DFT results

- Cd3ZnS3Te (space group #156): PET-OMAD-S+D3(BJ) (machine-learned potential) elastic tensor component C44 12.51 GPa, Voigt-Reuss-Hill Poisson ratio ν_VRH 0.386, polycrystalline longitudinal elastic wave velocity v_l 3.879 km/s, S-wave velocity of the polycrystalline material 1.669 km/s, elastic Debye temperature θ_D 193.1 K
- A-type La2O3: HSE06 hybrid DFT elastic tensor component C44 62.76 GPa, Voigt-Reuss-Hill Poisson ratio ν_VRH 0.348, polycrystalline longitudinal elastic wave velocity v_l 5.186 km/s, S-wave velocity of the polycrystalline material 2.503 km/s, elastic Debye temperature θ_D 330.1 K [experiment: Debye temperature 433 K]
- VPd3 (space group #194): MEAM (force field) elastic tensor component C44 51.17 GPa, Voigt-Reuss-Hill Poisson ratio ν_VRH 0.367, polycrystalline longitudinal elastic wave velocity v_l 5.370 km/s, S-wave velocity of the polycrystalline material 2.458 km/s, elastic Debye temperature θ_D 338.2 K [experiment: VPd3 (I4/mmm): longitudinal speed of sound 5.137 km/s (polycrystal, ultrasonic), transverse speed of sound 2.664 km/s (polycrystal, ultrasonic)]
- PtIn4 (space group #125): PET-OMat-S (machine-learned potential) elastic tensor component C44 6.38 GPa, Voigt-Reuss-Hill Poisson ratio ν_VRH 0.402, polycrystalline longitudinal elastic wave velocity v_l 2.776 km/s, S-wave velocity of the polycrystalline material 1.126 km/s, elastic Debye temperature θ_D 130.1 K
- Ag12Al5Ga (space group #189): PET-OMat-S (machine-learned potential) elastic tensor component C44 26.23 GPa, highest Γ-point phonon frequency of the simulation cell 247.1 cm⁻¹, alloy formation enthalpy from the P-62m parent compounds Ag2Al and Ag2Ga 1.525 meV atom⁻¹, Voigt-Reuss-Hill Poisson ratio ν_VRH 0.333, polycrystalline longitudinal elastic wave velocity v_l 4.047 km/s, S-wave velocity of the polycrystalline material 2.025 km/s
- Ga5P2Sb3 (space group #160): PET-OMAD-S (machine-learned potential) elastic tensor component C44 27.16 GPa, Voigt-Reuss-Hill Poisson ratio ν_VRH 0.278, theoretical Vickers hardness (H_v, empirical model) 4.542 GPa, polycrystalline longitudinal elastic wave velocity v_l 4.354 km/s, S-wave velocity of the polycrystalline material 2.414 km/s, elastic Debye temperature θ_D 273.9 K
- Ta7V6 (space group #166): PET-MAD-S 1.6 (machine-learned potential) elastic tensor component C44 76.25 GPa, Voigt-Reuss-Hill Poisson ratio ν_VRH 0.307, polycrystalline longitudinal elastic wave velocity v_l 4.553 km/s, S-wave velocity of the polycrystalline material 2.403 km/s, elastic Debye temperature θ_D 317.1 K
- RbCl3 (space group #166): DFT-LDA elastic tensor component C44 -0.82 GPa
- Au3In4Bi3 (space group #156): PET-MAD-S 1.6 (machine-learned potential) elastic tensor component C44 12.37 GPa, Voigt-Reuss-Hill Poisson ratio ν_VRH 0.451, polycrystalline longitudinal elastic wave velocity v_l 2.429 km/s, S-wave velocity of the polycrystalline material 0.728 km/s, elastic Debye temperature θ_D 82.50 K
- Ta4AuC3 (space group #194): PET-OMAD-S (machine-learned potential) elastic tensor component C44 111.5 GPa, Voigt-Reuss-Hill Poisson ratio ν_VRH 0.297
- Mg4Pd3In (space group #123): PET-OMat-S (machine-learned potential) (remark: doubtful: it relaxed to a cell whose proportions differ from the given one's by over 8%) elastic tensor component C44 50.61 GPa, Voigt-Reuss-Hill Poisson ratio ν_VRH 0.343
- CaYPTe (space group #160): HSE06 hybrid DFT elastic tensor component C44 44.13 GPa, Voigt-Reuss-Hill Poisson ratio ν_VRH 0.221, polycrystalline longitudinal elastic wave velocity v_l 5.066 km/s, S-wave velocity of the polycrystalline material 3.031 km/s, elastic Debye temperature θ_D 331.9 K
- CrRuIrGa (space group F-43m): r2SCAN meta-GGA (remark: not the ground state) elastic tensor component C44 163.9 GPa, largest on-site spin moment 2.334 Bohr magnetons, Voigt-Reuss-Hill Poisson ratio ν_VRH 0.269, polycrystalline longitudinal elastic wave velocity v_l 5.817 km/s, S-wave velocity of the polycrystalline material 3.268 km/s, elastic Debye temperature θ_D 455.1 K
- Cu4Al3 (space group #146): PET-MAD-S 1.6 (machine-learned potential) elastic tensor component C44 25.88 GPa, highest Γ-point phonon frequency of the simulation cell 356.4 cm⁻¹, Voigt-Reuss-Hill Poisson ratio ν_VRH 0.379, polycrystalline longitudinal elastic wave velocity v_l 5.025 km/s, S-wave velocity of the polycrystalline material 2.219 km/s, elastic Debye temperature θ_D 318.2 K
- Sc4HfCu5 (space group #123): PET-OMAD-S (machine-learned potential) elastic tensor component C44 53.28 GPa, Voigt-Reuss-Hill Poisson ratio ν_VRH 0.318, polycrystalline longitudinal elastic wave velocity v_l 4.659 km/s, S-wave velocity of the polycrystalline material 2.406 km/s, elastic Debye temperature θ_D 314.9 K
- Mg2STe (space group #156): r2SCAN meta-GGA elastic tensor component C44 14.41 GPa, Voigt-Reuss-Hill Poisson ratio ν_VRH 0.338, polycrystalline longitudinal elastic wave velocity v_l 4.669 km/s, S-wave velocity of the polycrystalline material 2.309 km/s, elastic Debye temperature θ_D 254.9 K
- LaYP2 (space group #166): MACE-MPA-0 (machine-learned potential) elastic tensor component C44 60.87 GPa, Voigt-Reuss-Hill Poisson ratio ν_VRH 0.222, polycrystalline longitudinal elastic wave velocity v_l 5.537 km/s, S-wave velocity of the polycrystalline material 3.310 km/s, elastic Debye temperature θ_D 372.4 K
- PdNi4 (space group #139): MEAM (force field) elastic tensor component C44 110.3 GPa, Voigt-Reuss-Hill Poisson ratio ν_VRH 0.311, polycrystalline longitudinal elastic wave velocity v_l 5.551 km/s, S-wave velocity of the polycrystalline material 2.909 km/s, elastic Debye temperature θ_D 425.4 K
- Nb4WSi3 (space group I4/mcm): PET-OMat-S (machine-learned potential) elastic tensor component C44 72.93 GPa, Voigt-Reuss-Hill Poisson ratio ν_VRH 0.281, polycrystalline longitudinal elastic wave velocity v_l 6.301 km/s, S-wave velocity of the polycrystalline material 3.479 km/s, elastic Debye temperature θ_D 459.0 K
- BaMg2AgSi (space group #107): PET-OMat-S (machine-learned potential) elastic tensor component C44 24.82 GPa, Voigt-Reuss-Hill Poisson ratio ν_VRH 0.268, polycrystalline longitudinal elastic wave velocity v_l 4.060 km/s, S-wave velocity of the polycrystalline material 2.287 km/s, elastic Debye temperature θ_D 257.1 K
- Pd4Au4Bi (space group #139): PET-OMAD-S (machine-learned potential) elastic tensor component C44 44.64 GPa, Voigt-Reuss-Hill Poisson ratio ν_VRH 0.397, polycrystalline longitudinal elastic wave velocity v_l 3.607 km/s, S-wave velocity of the polycrystalline material 1.494 km/s, elastic Debye temperature θ_D 197.2 K
- Pd2Ni5 (space group #166): EAM (force field) elastic tensor component C44 49.26 GPa, Voigt-Reuss-Hill Poisson ratio ν_VRH 0.330
- LaRu2GeP (space group I4mm): PET-OMat-S (machine-learned potential) elastic tensor component C44 74.06 GPa, Voigt-Reuss-Hill Poisson ratio ν_VRH 0.242, polycrystalline longitudinal elastic wave velocity v_l 5.149 km/s, S-wave velocity of the polycrystalline material 3.003 km/s, elastic Debye temperature θ_D 377.9 K
- Ag8Cu (space group #148): MEAM (force field) elastic tensor component C44 30.62 GPa, Voigt-Reuss-Hill Poisson ratio ν_VRH 0.363, polycrystalline longitudinal elastic wave velocity v_l 3.926 km/s, S-wave velocity of the polycrystalline material 1.818 km/s, elastic Debye temperature θ_D 240.6 K
- MgTlO6I (space group P312): DFT (PBEsol) elastic tensor component C44 38.39 GPa, Voigt-Reuss-Hill Poisson ratio ν_VRH 0.323, polycrystalline longitudinal elastic wave velocity v_l 5.250 km/s, S-wave velocity of the polycrystalline material 2.682 km/s, elastic Debye temperature θ_D 386.9 K
- Cs4MgP2 (space group #166): PET-OMAD-S+D3(BJ) (machine-learned potential) elastic tensor component C44 4.48 GPa, highest Γ-point phonon frequency of the simulation cell 477.0 cm⁻¹, Voigt-Reuss-Hill Poisson ratio ν_VRH 0.321, polycrystalline longitudinal elastic wave velocity v_l 2.586 km/s, S-wave velocity of the polycrystalline material 1.327 km/s, elastic Debye temperature θ_D 128.3 K
- Y3As2Bi (space group #164): SevenNet-0 (machine-learned potential) elastic tensor component C44 40.22 GPa, Voigt-Reuss-Hill Poisson ratio ν_VRH 0.311, polycrystalline longitudinal elastic wave velocity v_l 3.931 km/s, S-wave velocity of the polycrystalline material 2.059 km/s, elastic Debye temperature θ_D 228.8 K
- Ru2Ir2Co (space group #160): r2SCAN meta-GGA (remark: doubtful) elastic tensor component C44 149.7 GPa, Voigt-Reuss-Hill Poisson ratio ν_VRH 0.250, polycrystalline longitudinal elastic wave velocity v_l 5.883 km/s, S-wave velocity of the polycrystalline material 3.395 km/s, elastic Debye temperature θ_D 472.3 K
- CaHfN2 (space group #166): r2SCAN meta-GGA elastic tensor component C44 124.7 GPa, Voigt-Reuss-Hill Poisson ratio ν_VRH 0.193, polycrystalline longitudinal elastic wave velocity v_l 6.893 km/s, S-wave velocity of the polycrystalline material 4.253 km/s, elastic Debye temperature θ_D 594.5 K
- Ag2Al7 (space group #162): SevenNet-0 (machine-learned potential) elastic tensor component C44 16.05 GPa, Voigt-Reuss-Hill Poisson ratio ν_VRH 0.418, polycrystalline longitudinal elastic wave velocity v_l 4.579 km/s, S-wave velocity of the polycrystalline material 1.723 km/s, elastic Debye temperature θ_D 227.8 K
- La2YNi2B2N3 (space group #139): MACE-MPA-0 (machine-learned potential) elastic tensor component C44 73.62 GPa, Voigt-Reuss-Hill Poisson ratio ν_VRH 0.279, polycrystalline longitudinal elastic wave velocity v_l 5.632 km/s, S-wave velocity of the polycrystalline material 3.119 km/s, elastic Debye temperature θ_D 433.2 K
- BaOsCoO6 (space group #149): MACE-MPA-0 (machine-learned potential) elastic tensor component C44 29.29 GPa, Voigt-Reuss-Hill Poisson ratio ν_VRH 0.326, polycrystalline longitudinal elastic wave velocity v_l 4.685 km/s, S-wave velocity of the polycrystalline material 2.381 km/s, elastic Debye temperature θ_D 324.0 K